Calculated properties

Crystal	Space group	Case	Method	V/N [Å³ per atom]	experiment
rock-salt LaTe	Fm-3m	-	PBE+D3(BJ)	33	volume = 32.91 Å³/atom (diffraction)
tetragonal BaO2	I4/mmm	biaxially strained by +2.4% in the (001) plane	PBEsol	17	unstrained BaO2 (I4/mmm): volume = 16.52 Å³/atom (diffraction)
Cu3Ni	P-6m2	-	PET-OMAD-S (machine-learned potential)	11	-
epsilon-HfH2	I4/mmm	-	RPBE	9	volume = 8.79 Å³/atom (diffraction)